Calculated properties

Compound & Space group & System & Theory & Result & measured \\
\hline
CsCl-type IrAl & - & - & GGA-PBEsol & polycrystalline shear modulus in the Voigt-Reuss-Hill approximation 100.3 GPa; Young's modulus E in the Hill approximation 265.5 GPa; elastic constant C11 331.5 GPa; elastic constant C12 208.6 GPa; elastic constant C44 139.4 GPa; Poisson's ratio (Voigt–Reuss–Hill average) 0.323 & - \\
θ-Al2Cu & - & P = 1.5 GPa & PET-OMAD-S (machine-learned potential) & polycrystalline shear modulus in the Voigt-Reuss-Hill approximation 37.23 GPa; Young's modulus E in the Hill approximation 100.2 GPa; elastic constant C11 159.8 GPa; elastic constant C12 83.97 GPa; elastic constant C13 81.56 GPa; elastic constant C33 165.6 GPa & Al2Cu (I4/mcm) at ambient pressure: shear modulus 41.4 GPa (4.2 K, ultrasonic pulse-echo); Al2Cu (theta phase, I4/mcm) at ambient pressure: Young's modulus 109.9 GPa (4.2 K, pulse-echo-overlap ultrasound) \\
Ba4Te3Se & Pm-3m & - & GGA-PBEsol & polycrystalline shear modulus in the Voigt-Reuss-Hill approximation 18.79 GPa; Young's modulus E in the Hill approximation 47.54 GPa; Γ-point frequency of the computational cell's topmost phonon branch 113.3 cm^-1; alloy formation enthalpy from the Fm-3m parent compounds BaSe and BaTe 24.92 meV atom⁻¹; Poisson's ratio (Voigt–Reuss–Hill average) 0.265; longitudinal sound speed in the polycrystalline material 3.358 km/s & - \\
rock-salt TiC & - & P = 12 GPa & PET-OMAD-S (machine-learned potential) & polycrystalline shear modulus in the Voigt-Reuss-Hill approximation 152.2 GPa; Young's modulus E in the Hill approximation 381.0 GPa; elastic constant C11 574.2 GPa; elastic constant C12 95.76 GPa; elastic constant C44 111.6 GPa; Poisson's ratio (Voigt–Reuss–Hill average) 0.251 & TiC (Fm-3m) at ambient pressure: shear modulus 178 GPa (ceramic, 96% dense, pulse-echo ultrasonic), Young's modulus 460 GPa (293 K), C11 514.5 GPa; TiC (NaCl structure, Fm-3m) at ambient pressure: C44 175 GPa; TiC (cubic, Fm-3m) at ambient pressure: C12 113 GPa (single crystal, 298 K); TiC (face centered cubic, Fm-3m) at ambient pressure: Poisson's ratio 0.19 \\
LiBeP & P4/nmm & - & GGA-PBEsol & polycrystalline shear modulus in the Voigt-Reuss-Hill approximation 45.48 GPa; Young's modulus E in the Hill approximation 110.5 GPa; elastic constant C11 180.3 GPa; elastic constant C12 7.33 GPa; elastic constant C13 24.14 GPa & - \\
RbYS2 & R-3m & - & PET-OMAD-S (machine-learned potential) & polycrystalline shear modulus in the Voigt-Reuss-Hill approximation 27.23 GPa; Young's modulus E in the Hill approximation 67.83 GPa; elastic constant C11 86.44 GPa; elastic constant C12 23.82 GPa; elastic constant C13 25.35 GPa; elastic constant C33 78.06 GPa & - \\
Na4H3I & Pm-3m & - & PET-OMAD-S (machine-learned potential) & polycrystalline shear modulus in the Voigt-Reuss-Hill approximation 11.64 GPa; Young's modulus E in the Hill approximation 28.52 GPa; Γ-point frequency of the computational cell's topmost phonon branch 489.3 cm^-1; Poisson's ratio (Voigt–Reuss–Hill average) 0.226; longitudinal sound speed in the polycrystalline material 3.993 km/s; transverse elastic wave velocity in the polycrystal 2.377 km/s & - \\
PbSnSe2 & R-3m & - & GGA-PBEsol & polycrystalline shear modulus in the Voigt-Reuss-Hill approximation 31.58 GPa; Young's modulus E in the Hill approximation 79.45 GPa; elastic constant C11 94.73 GPa; elastic constant C12 26.45 GPa; elastic constant C13 42.58 GPa; elastic constant C33 79.71 GPa & - \\
BGaP2 & P-4m2 & - & PET-OMAD-S (machine-learned potential) & polycrystalline shear modulus in the Voigt-Reuss-Hill approximation 70.41 GPa; Young's modulus E in the Hill approximation 175.3 GPa; elastic constant C11 216.3 GPa; elastic constant C12 47.15 GPa; elastic constant C13 74.98 GPa; elastic constant C33 205.8 GPa & - \\
zinc-blende BN & - & [001] axis strained uniaxially by +1.2% & GGA-PBEsol & polycrystalline shear modulus in the Voigt-Reuss-Hill approximation 382.8 GPa; Young's modulus E in the Hill approximation 856.8 GPa; E_strain 1.874 meV atom⁻¹; uniaxial tensile stress (negative in compression) 8.704 GPa; Poisson's ratio (Voigt–Reuss–Hill average) 0.119 & BN (F-43m): Poisson's ratio 0.12 (single crystal, dense-aggregate value from single-crystal elastic constants); unstrained BN (cubic, F-43m): Young's modulus 890 GPa (polycrystal, sintered single-phase compact); unstrained BN (zincblende, F-43m): shear modulus 399 GPa (single crystal, Brillouin scattering) \\
RbN2 & I4/mmm & in the RbO2 lattice & MACE-MPA-0 (machine-learned potential) & polycrystalline shear modulus in the Voigt-Reuss-Hill approximation 11.90 GPa; Young's modulus E in the Hill approximation 32.05 GPa; elastic constant C11 47.81 GPa; elastic constant C12 38.54 GPa; elastic constant C13 6.25 GPa; elastic constant C33 121.7 GPa & - \\
Hf2NbCN2 & P-3m1 & - & PET-OMat-S (machine-learned potential) & polycrystalline shear modulus in the Voigt-Reuss-Hill approximation 152.4 GPa; Young's modulus E in the Hill approximation 381.3 GPa; elastic constant C11 451.4 GPa; elastic constant C12 143.8 GPa; elastic constant C13 175.2 GPa; elastic constant C33 405.8 GPa & - \\
RuTaAl2 & I4/mmm & - & PET-OMAD-S (machine-learned potential) & polycrystalline shear modulus in the Voigt-Reuss-Hill approximation 56.95 GPa; Young's modulus E in the Hill approximation 154.0 GPa; elastic constant C11 232.4 GPa; elastic constant C12 204.0 GPa; elastic constant C13 105.1 GPa; elastic constant C33 276.3 GPa & - \\
sudburyite (PdSb) & P63/mmc & - & MACE-MPA-0 (machine-learned potential) & polycrystalline shear modulus in the Voigt-Reuss-Hill approximation 27.84 GPa; Young's modulus E in the Hill approximation 76.46 GPa; elastic constant C11 134.1 GPa; elastic constant C12 98.95 GPa; elastic constant C13 70.71 GPa; elastic constant C33 156.0 GPa & - \\
GaBAsSb & R3m & +2.4% biaxial strain in the (0001) plane & GGA-PBEsol & polycrystalline shear modulus in the Voigt-Reuss-Hill approximation 54.86 GPa; Young's modulus E in the Hill approximation 130.3 GPa; elastic constant C11 143.6 GPa; elastic constant C12 28.29 GPa; elastic constant C13 27.01 GPa & - \\
CSi7 & P3m1 & - & PET-OMAD-S (machine-learned potential) & polycrystalline shear modulus in the Voigt-Reuss-Hill approximation 56.28 GPa; Young's modulus E in the Hill approximation 142.0 GPa; elastic constant C11 162.9 GPa; elastic constant C12 59.79 GPa; elastic constant C13 53.91 GPa; elastic constant C33 245.0 GPa & - \\
TiNiSi & F-43m & - & PET-OMAD-S (machine-learned potential) & polycrystalline shear modulus in the Voigt-Reuss-Hill approximation 96.23 GPa; Young's modulus E in the Hill approximation 239.0 GPa; elastic constant C11 277.6 GPa; elastic constant C12 92.55 GPa; elastic constant C44 98.81 GPa; Poisson's ratio (Voigt–Reuss–Hill average) 0.242 & - \\
Li8Se3O & Pm-3m & - & PET-OMAD-S+D3(BJ) (machine-learned potential) & polycrystalline shear modulus in the Voigt-Reuss-Hill approximation 30.32 GPa; Young's modulus E in the Hill approximation 75.10 GPa; Γ-point frequency of the computational cell's topmost phonon branch 566.9 cm^-1; Poisson's ratio (Voigt–Reuss–Hill average) 0.238 & - \\
2H-SiC & P63mc & -1% biaxial strain in the (10-10) plane & GGA-PBEsol & polycrystalline shear modulus in the Voigt-Reuss-Hill approximation 187.6 GPa; Young's modulus E in the Hill approximation 445.1 GPa; E_strain 3.749 meV atom⁻¹; average in-plane stress (tensile positive) -5.713 GPa; Poisson's ratio (Voigt–Reuss–Hill average) 0.186 & unstrained SiC (phase not stated): shear modulus 170 GPa (polycrystal, 298 K), Young's modulus 410 GPa (dense ceramic), Poisson's ratio 0.14 (ceramic grade SiC-2) \\
TiInN2 & P4/mmm & 1 + 1 superlattice & PET-MAD-S 1.6 (machine-learned potential) & polycrystalline shear modulus in the Voigt-Reuss-Hill approximation 120.1 GPa; Young's modulus E in the Hill approximation 304.3 GPa; Poisson's ratio (Voigt–Reuss–Hill average) 0.267; longitudinal sound speed in the polycrystalline material 7.292 km/s; transverse elastic wave velocity in the polycrystal 4.114 km/s; ΘD (elastic) 609.8 K & - \\
CaZnSbF & P4/nmm & - & DFT-LDA & polycrystalline shear modulus in the Voigt-Reuss-Hill approximation 12.20 GPa; Young's modulus E in the Hill approximation 34.38 GPa; elastic constant C11 131.8 GPa; elastic constant C12 25.98 GPa; elastic constant C13 42.74 GPa & - \\
L12 Pd3Pt & - & - & GGA-PBEsol & polycrystalline shear modulus in the Voigt-Reuss-Hill approximation 60.96 GPa; Young's modulus E in the Hill approximation 168.0 GPa; Γ-point frequency of the computational cell's topmost phonon branch 227.5 cm^-1; Poisson's ratio (Voigt–Reuss–Hill average) 0.378; longitudinal sound speed in the polycrystalline material 4.616 km/s; transverse elastic wave velocity in the polycrystal 2.045 km/s & - \\
zinc-blende AlP & - & - & PET-OMAD-S (machine-learned potential) & polycrystalline shear modulus in the Voigt-Reuss-Hill approximation 42.80 GPa; Young's modulus E in the Hill approximation 109.5 GPa; elastic constant C11 121.1 GPa; elastic constant C12 63.56 GPa; elastic constant C44 55.87 GPa; Poisson's ratio (Voigt–Reuss–Hill average) 0.279 & - \\
Zn4TeSe3 & P-43m & - & PET-OMAD-S (machine-learned potential) & polycrystalline shear modulus in the Voigt-Reuss-Hill approximation 26.86 GPa; Young's modulus E in the Hill approximation 69.87 GPa; Γ-point frequency of the computational cell's topmost phonon branch 203.0 cm^-1; alloy formation enthalpy from the F-43m parent compounds ZnSe and ZnTe 17.40 meV atom⁻¹; Poisson's ratio (Voigt–Reuss–Hill average) 0.300; longitudinal sound speed in the polycrystalline material 4.148 km/s & - \\
Cs2HfI6 & Fm-3m & - & PET-MAD-S 1.6 (machine-learned potential) & polycrystalline shear modulus in the Voigt-Reuss-Hill approximation 5.48 GPa; Young's modulus E in the Hill approximation 14.01 GPa; elastic constant C11 15.67 GPa; elastic constant C12 7.98 GPa; elastic constant C44 6.95 GPa; Poisson's ratio (Voigt–Reuss–Hill average) 0.279 & - \\
Ge2Sn & I41/amd & - & PET-OMAD-S (machine-learned potential) & polycrystalline shear modulus in the Voigt-Reuss-Hill approximation 26.96 GPa; Young's modulus E in the Hill approximation 69.17 GPa; elastic constant C11 92.64 GPa; elastic constant C12 25.52 GPa; elastic constant C13 40.58 GPa; elastic constant C33 79.22 GPa & - \\
TiTaNbAl5 & P4/mmm & - & PET-OMAD-S (machine-learned potential) & polycrystalline shear modulus in the Voigt-Reuss-Hill approximation 70.17 GPa; Young's modulus E in the Hill approximation 176.2 GPa; elastic constant C11 175.7 GPa; elastic constant C12 114.1 GPa; elastic constant C13 73.68 GPa; elastic constant C33 205.9 GPa & - \\
Hf2CN & P4/mmm & - & PET-OMAD-S (machine-learned potential) & polycrystalline shear modulus in the Voigt-Reuss-Hill approximation 171.0 GPa; Young's modulus E in the Hill approximation 416.6 GPa; Γ-point frequency of the computational cell's topmost phonon branch 589.4 cm^-1; alloy formation enthalpy from the Fm-3m parent compounds HfC and HfN -77.65 meV atom⁻¹; Poisson's ratio (Voigt–Reuss–Hill average) 0.218; longitudinal sound speed in the polycrystalline material 5.930 km/s & - \\
TiWMoNi & F-43m & - & EAM (force field) & polycrystalline shear modulus in the Voigt-Reuss-Hill approximation 74.91 GPa; Young's modulus E in the Hill approximation 198.6 GPa; elastic constant C11 255.9 GPa; elastic constant C12 156.8 GPa; elastic constant C44 98.86 GPa; Poisson's ratio (Voigt–Reuss–Hill average) 0.326 & - \\
1T-PdTe2 & - & - & PET-OMAD-S (machine-learned potential) & polycrystalline shear modulus in the Voigt-Reuss-Hill approximation 27.99 GPa; Young's modulus E in the Hill approximation 74.77 GPa; elastic constant C11 130.9 GPa; elastic constant C12 52.87 GPa; elastic constant C13 58.11 GPa; elastic constant C33 91.03 GPa & - \\
HfTaC2 & P4/mmm & 1/1 superlattice & MACE-MPA-0 (machine-learned potential) & polycrystalline shear modulus in the Voigt-Reuss-Hill approximation 230.5 GPa; Young's modulus E in the Hill approximation 560.5 GPa; Poisson's ratio (Voigt–Reuss–Hill average) 0.216; longitudinal sound speed in the polycrystalline material 6.863 km/s; transverse elastic wave velocity in the polycrystal 4.132 km/s; ΘD (elastic) 597.7 K & HfTaC2 (alloy, Fm-3m): Young's modulus 523.8 GPa \\
defect chalcopyrite ZnAl2Se4 & - & - & PET-OMAD-S (machine-learned potential) & polycrystalline shear modulus in the Voigt-Reuss-Hill approximation 26.74 GPa; Young's modulus E in the Hill approximation 65.95 GPa; elastic constant C11 61.09 GPa; elastic constant C12 27.67 GPa; elastic constant C13 31.43 GPa; elastic constant C33 68.84 GPa & - \\